Calculations on ordered Na₀.₅Li₀.₅NbS₂ (P3̄m1) with r2SCAN meta-GGA yield a bulk modulus of 85 GPa.

With vdW-DF-cx, we obtain for Zn4HgSeTe4 (P1) (+1.6% biaxial strain in the (001) plane) a hole mass (harmonic mean over directions) of 0.145 m_e.

With DFT (PBEsol), we obtain for the Ta-Hg compound TaHg₃ (P6̄m2) an elastic Debye temperature of 173.1 K.

Calculations on Ru6Al4SiGe (C2/m) (-0.5% uniaxial strain along [100]) with r2SCAN meta-GGA yield a longest distance from Si to its first shell of neighbours of 2.566 Å and a mean transverse strain of 0.134 %.

Calculations on Ta₄B₃P (R3̄m) with r2SCAN meta-GGA yield a volume of 13.1 Å³ per atom.

Calculations on V₄InC₂As (P6̄m2) with r2SCAN meta-GGA yield a density of states within about 0.2 eV of the Fermi level of 0.614 states/eV per atom, a shear modulus (Hill average) of 113.7 GPa, a Young's modulus (Hill average) of 281.9 GPa, an elastic constant C11 of 310.5 GPa, an elastic constant C12 of 84.28 GPa and an elastic constant C13 of 131.7 GPa.

Measurements on unstrained Ga2Se2Te (I41md) find a volume of 28.26 Å³/atom (diffraction). Calculations on Ga₂Se₂Te (I4₁md) (-1% equibiaxial strain in (100)) with HSE06 hybrid DFT yield a volume of 28.9 Å³ per atom.

With r2SCAN meta-GGA, we obtain for the Mo-Rh-Ni compound Mo₂RhNi₈ (C2/m) a volume of 11.6 Å³ per atom.

With PBEsol+D3, we obtain for Rb₂LiAuH₆ (rubidium lithium gold hydride) (I4/mmm) (uniaxial [100] strain of +1%, laterally clamped) (remark: doubtful) an electron effective mass of 0.89 electron masses.

In experiments on GaAgO2 (β, Pna21), the band gap is 2.1 eV. Calculations on alpha-GaAgO₂ (R3̄m) with rSCAN yield a calculated smallest direct gap of 2.284 eV.

Calculations on the Ir-Mn compound IrMn₇ (Fm3̄m) with WC yield a calculated band gap of 0.00 eV.

Calculations on NaBaAgTiS₄ (I4̄) with DFT (PBEsol) (remark: doubtful) yield a mean electronic relative permittivity of 6.957 and a long-wavelength refractive index (mean over directions) of 2.638.

Calculations on MgSiSe3 (C2/c) with TASK yield a calculated band gap of 2.81 eV.

Experimentally, CoSi2 (Fm-3m) has a Young's modulus of 160 GPa. With r2SCAN meta-GGA, we obtain for CoSi₂ (cobalt disilicide) (C2/m) a density of states within about 0.2 eV of the Fermi level of 0.385 states/eV per atom, a shear modulus (Hill average) of 80.90 GPa, a Young's modulus (Hill average) of 210.1 GPa, a Poisson's ratio (Hill average) of 0.299, a longitudinal speed of sound in a polycrystal of 7.415 km/s and a transverse speed of sound in a polycrystal of 3.973 km/s.

With DFT (PBEsol), we obtain for ordered V₂In₀.₅Al₀.₅C (P6̄m2) (at 3 GPa) a density of states within about 0.2 eV of the Fermi level of 0.586 states/eV per atom.

When C10H8N2S2 (P21/c) is measured, the volume is 10.94 Å³/atom (153 K, diffraction). Calculations on C10H8N2S2 (P21/c) with HSE06+D3 yield a volume of 11.0 Å³ per atom.

Calculations on ZrHf₂Se₆ (zirconium hafnium selenide) (P3̄1m) with DFT-LDA (remark: doubtful: it includes the strain energy of another functional's geometry) yield a formation energy of -1.33 eV per atom.

Calculations on NaIn₂Cl₃ (sodium indium chloride) (Immm) with LAK yield a formation energy of -1.49 eV per atom.

With r2SCAN meta-GGA, we obtain for the W-Ru-Ni compound W₂Ru₃Ni (Cm) (+1.2% equibiaxial strain in (100)) a lattice constant a of 8.904 Å, a lattice constant b of 2.754 Å, a lattice constant c of 7.648 Å, a density of 14.29 g/cm³, a mean distance to the nearest neighbour of 2.619 Å and a shortest distance from Ni to its first shell of neighbours of 2.622 Å.

Calculations on BiO2 (I41/amd) with optB88-vdW yield a density of states within about 0.4 eV of the Fermi level of 0.326 states/eV per atom and an energy relative to the rutile structure of 59.13 meV/atom.

Calculations on the U-Ir-Ga compound U₂Ir₂Ga (P4/mbm) with DFT (PBEsol) yield a formation energy of -0.38 eV per atom.

With r2SCAN meta-GGA, we obtain for Ta₃C₂ (tantalum carbide) (Cmcm) a density of states within about 0.2 eV of the Fermi level of 0.368 states/eV per atom.

With r2SCAN meta-GGA, we obtain for PbSi₄O₉ (C2) a formation energy of -2.72 eV per atom.

With AM05, we obtain for the Mn-Ga compound Mn₂Ga₃ (P4/m) (FM) a density of states within about 0.4 eV of the Fermi level of 0.554 states/eV per atom, a spin polarisation near the Fermi level of -16.02 % and a largest spin moment on one atom of 2.518 μB.

With rev-vdW-DF2, we obtain for V₂WS₄Te₂ (P3m1) (using the Ta₂WS₄Te₂ cell parameters) a magnetic moment of 0.17 μB per atom.

With r2SCAN meta-GGA, we obtain for ordered Cu₂HgSi₀.₅Ge₀.₅S₄ (Amm2) a density of 5.374 g/cm³, a mean distance to the nearest neighbour of 2.265 Å, a lattice constant a of 7.764 Å, a lattice constant b of 7.766 Å, a lattice constant c of 10.38 Å and a mean distance from the Hg site to its 4 nearest neighbours of 2.572 Å.

With r2SCAN meta-GGA, we obtain for In₄GaAlN₃As₃ (Cm) (at 5 GPa) a lattice constant a of 6.412 Å, a lattice constant b of 11.07 Å, a lattice constant c of 6.274 Å, a density of 6.133 g/cm³, a mean distance to the nearest neighbour of 2.136 Å and a shortest distance from N to its first shell of neighbours of 1.929 Å.

Calculations on the Al-Pt-Co compound Al₅PtCo₂ (I4/mmm) with optPBE-vdW (remark: without LO-TO splitting) yield a highest zone-center phonon of 359 cm⁻¹.

Calculations on CoRh₃As₄S₄ (R3) with TASK yield an electron effective mass of 0.55 electron masses.

With DFT (PBEsol), we obtain for ordered In₀.₂Al₀.₈P₀.₈As₀.₂ (I4̄) (using the GaAl₄P₄As cell parameters) a bulk modulus of 96 GPa.

Calculations on 3R-copper aluminum dioxide (uniaxial [11̄00] strain of +3%, laterally clamped) with r2SCAN meta-GGA yield an energy relative to the unstrained cell of 8.001 meV/atom and a uniaxial stress, positive in tension of 8.757 GPa.

Calculations on InAl4BAs6 (Cm) with rMS-RPBEl yield an onset of strong absorption (10 per μm) of 2.382 eV, a reflectance at 589 nm of 33.26 %, a refractive index at 589 nm of 3.708, an extinction coefficient at 589 nm of 0.238, a refractive index at 193 nm of 1.249 and an extinction coefficient at 193 nm of 2.638.